- SrCo2O3 in Cmmm, spins alternating (001) planes: PW91+U net moment 0.00 μB per atom
- sphalerite-type cadmium telluride, at 1 GPa: PBEsol (remark: without LO-TO splitting) top optical phonon 147 cm⁻¹ [measured: CdTe (F-43m) at ambient pressure: highest zone-centre phonon = 141 cm⁻¹ (Raman scattering)]
- rhombohedral YGa3O6 (yttrium gallium oxide) in R3, -1% biaxial strain in the (0001) plane: PBE energy relative to the unstrained cell 2.633 meV/atom, mean in-plane stress, positive in tension -3.816 GPa
- FeAu3 in Pm-3m: r²SCAN (remark: not the ground state; doubtful) mean Fermi velocity 2.586 10⁵ m/s
- cerium tritelluride, free-standing 2D crystal: r2SCAN+rVV10 (remark: doubtful) density of states within about 0.2 eV of the Fermi level 0.438 states/eV per atom, spin polarisation near the Fermi level 56.33 %
- β-Ge3N4 in P63/m, +0.75% uniaxial strain along [1-100]: PBE volume 13.0 Å³ per atom
- Pb2SbVO6 in Pmm2, +1% uniaxial strain along [010]: SevenNet-0 (machine-learned potential) energy relative to the unstrained cell 0.688 meV/atom, uniaxial stress, positive in tension 1.647 GPa
- zircon-type ScAsO4 in I41/amd: HSE06 theoretical band gap 5.64 eV
- monoclinic ordered Al0.6In0.4P0.6Sb0.4 in Cm: PBEsol mean distance from the P site to its 4 nearest neighbours 2.491 Å
- PdNiGe in P3m1, -1.6% biaxial strain in the (0001) plane: AM05 density of states within about 0.2 eV of the Fermi level 0.450 states/eV per atom
- orthorhombic ordered FeGe1.5Si0.5 in Fmm2: PET-OMat-S (machine-learned potential) shear modulus (Hill average) 76.95 GPa, Young's modulus (Hill average) 192.3 GPa
- 2H-WSSe in P63mc, +1.5% shear strain between [1-100] and [11-20]: r2SCAN+rVV10 energy relative to the unstrained cell 1.209 meV/atom, shear stress 1.332 GPa
- Pb2SiN2Cl2 in C2/m, at 2 GPa: optB86b-vdW theoretical band gap 2.18 eV
- monoclinic ordered Mg0.5Zn0.5O in Pc: rigid-ion Morse (force field) volume 11.8 Å³ per atom
- rhombohedral As1 Co1 K1 O4 in R-3: PBE+U volume 15.6 Å³ per atom
- CuBr-IV in P4/nmm, +0.75% biaxial strain in the (001) plane: PBE+D3(BJ) (remark: doubtful: the cell may not be fully relaxed) lowest optical phonon at the zone centre (negative if imaginary) 59.69 cm⁻¹, mean electronic relative permittivity 5.523, long-wavelength refractive index (mean over directions) 2.350 [measured: unstrained CuBr (F-43m): electronic permittivity = 4.4, refractive index = 2.1 (at 632 nm)]